Simulation summary

formula  symmetry  functional  remark  result  experiment
tetragonal Al8 Fe4 Ho1  #139  PBEsol+DMFT at 600 K with a fixed double counting, paramagnetic  4f levels left out; 4f moments left out  paramagnet's gap by DMFT 0.0 eV; mass enhancement by DMFT 2.70; electronic heat capacity coefficient γ by DMFT, per formula unit 137.0 mJ/(mol K²); instantaneous local moment by DMFT 1.94 μB; lasting local moment by DMFT 1.00 μB  -
monoclinic Mg1 Mn2 P4 Rh2  #14  r2SCAN  -  volume 14 Å³/atom  -
monoclinic Mn1 Mo1 Sb2  #11  the RPA on formation and cohesion (on r2SCAN's orbitals)  -  cohesive energy by the RPA 3.65 eV per atom  -
MgB4O7  P6122  r2SCAN+rVV10  -  shear modulus 154 GPa; Young's modulus 372 GPa  -
MgAuAs  Pnma  r2SCAN  -  bulk modulus 84 GPa  -
Cu5Te2F  P-1  r2SCAN+rVV10  -  volume 17 Å³/atom  -
InW2N5  Cc  r2SCAN  -  volume 13 Å³/atom  -
alpha-PbO2-type GeO2  Pbcn  r2SCAN  -  electronic permittivity by r2SCAN 4.11  GeO2 (P42/mnm): electronic permittivity 4.4 (along c)
monoclinic Fe2 Mo1 O6  #15  r2SCAN+U  -  energy of formation -1.7 eV/atom  -
trigonal As1 In2 N1  #143  r2SCAN+rVV10  -  volume 21 Å³/atom  -
tetragonal N8 Na1 Sr3 Ti2 V2  #99  r2SCAN  -  volume 14 Å³/atom  -
tetragonal Cu2 La1 Na1 O4  #139  r2SCAN+U  -  shear modulus 70 GPa; Young's modulus 179 GPa  -
hexagonal Ba1 Pt5 Sr3  #189  r2SCAN  -  net moment 0.0 μB/atom  -
tetragonal B1 Cd2 Na2 Rh2  #139  r2SCAN  -  energy of formation -0.2 eV/atom  -
trigonal Fe4 Ge3  #164  r2SCAN  the magnetic order is undecided  largest atomic moment 2.46 μB; magnetisation 0.01 T; size of the spin polarisation at Fermi level 4 %; lead of parallel spins over the best other order -17 meV per magnetic atom  -
LaPaB8  P42/mnm  PBEsol  -  volume 10 Å³/atom  -